Computed values

We ran SCAN on tetragonal ZrHfBa2O6 (P4/mmm, #123) (biaxial ε∥ = -1.6%, (110) plane) and found that its V/N is 14.3 Å3/atom.
When cubic palladium monosilicide (P2_13, #198) is calculated with MACE-MPA-0 (machine-learned potential), the V/N is 14.2 Å3/atom. In the lab, PdSi (Pnma) shows a volume of 14.51 Å³/atom (diffraction).
We ran r²SCAN on Rb2PdCl4 (P4/mmm) and found that its V/N is 32.6 Å3/atom.
When tetragonal AlGaLa2O6 (P4/mcc, #124) is calculated with GGA-PBEsol, the V/N is 11.2 Å3/atom.
When cubic potassium fluorosilicate (Fm-3m, #225) (biaxial ε∥ = +2%, (001) plane) is calculated with LDA, the V/N is 12.7 Å3/atom. Measurements on unstrained K2SiF6 (Fm-3m) find a volume of 14.99 Å³/atom (diffraction).
We ran GFN1-xTB (tight binding) on trigonal AlInPAs (P3m1, #156) (biaxial ε∥ = -0.8%, (0001) plane) and found that its V/N is 23.3 Å3/atom.
When triclinic MnRb4O3 (P-1, #2) is calculated with PBE+U, the V/N is 25.3 Å3/atom.
We ran LAK on MgZnTe2 (P3m1) (+3% biaxial strain in the (11-20) plane) and found that its V/N is 33.7 Å3/atom.
We ran GGA-PBE on orthorhombic NbTa2Si6 (C222, #21) and found that its V/N is 14.7 Å3/atom.
When wurtzite indium arsenide is calculated with LAK, the V/N is 30.0 Å3/atom. Experiment gives InAs (F-43m) a volume of 27.79 Å³/atom (diffraction).
When rhombohedral B2NP (R3m, #160) (biaxial ε∥ = +2%, (0001) plane) is calculated with GFN1-xTB (tight binding), the V/N is 9.3 Å3/atom.
We ran GGA-PBEsol on LaSnAlTiO6 (F-43m) and found that its V/N is 11.3 Å3/atom.
We ran EAM (force field) on orthorhombic NiPtFe (Imm2, #44) and found that its V/N is 11.9 Å3/atom.
When monoclinic ZnCd3MgTe5 (Cm, #8) (biaxial ε∥ = +1%, (001) plane) is calculated with GGA-PBEsol, the V/N is 33.0 Å3/atom.
We ran GFN1-xTB (tight binding) on trigonal SnGe7Si4 (P3m1, #156) (biaxial ε∥ = +3%, (0001) plane) and found that its V/N is 25.2 Å3/atom.
When cubic rubidium hexachloroplumbate (Fm-3m, #225) is calculated with r²SCAN, the V/N is 30.1 Å3/atom. In the lab, Rb2PbCl6 (Fm-3m) shows a volume of 29.63 Å³/atom (diffraction).
We ran revPBE on orthorhombic hafnium silicate (Cmmm, #65) and found that its V/N is 10.6 Å3/atom. When HfSiO4 (I41/amd) is measured, the volume is 10.73 Å³/atom (diffraction).
When rhombohedral WZrN2 (R-3m, #166) is calculated with GGA-PBEsol, the V/N is 10.8 Å3/atom.
When tetragonal CuAuTi2Si4 (P-4m2, #115) is calculated with r²SCAN, the V/N is 14.4 Å3/atom.
When monoclinic Ti3WSi3Ge (Pm, #6) is calculated with r²SCAN, the V/N is 15.0 Å3/atom.
We ran PET-OMat-S (machine-learned potential) on BaTaAu4Al4 (P4mm) and found that its V/N is 20.2 Å3/atom.
We ran GGA-PBEsol on hexagonal Ti2CS (P6_3/mmc, #194) and found that its V/N is 12.1 Å3/atom. Measurements on it find a volume of 12.49 Å³/atom (diffraction).
We ran GGA-PBEsol on hexagonal PdBi (P6_3/mmc, #194) and found that its V/N is 22.1 Å3/atom. When it is measured, the volume is 22.04 Å³/atom (diffraction).
We ran GGA-PBE on C54 titanium disilicide (biaxial ε∥ = -2.4%, (010) plane) and found that its V/N is 13.6 Å3/atom. As measured, unstrained TiSi2 (Fddd) has a volume of 14.14 Å³/atom (diffraction).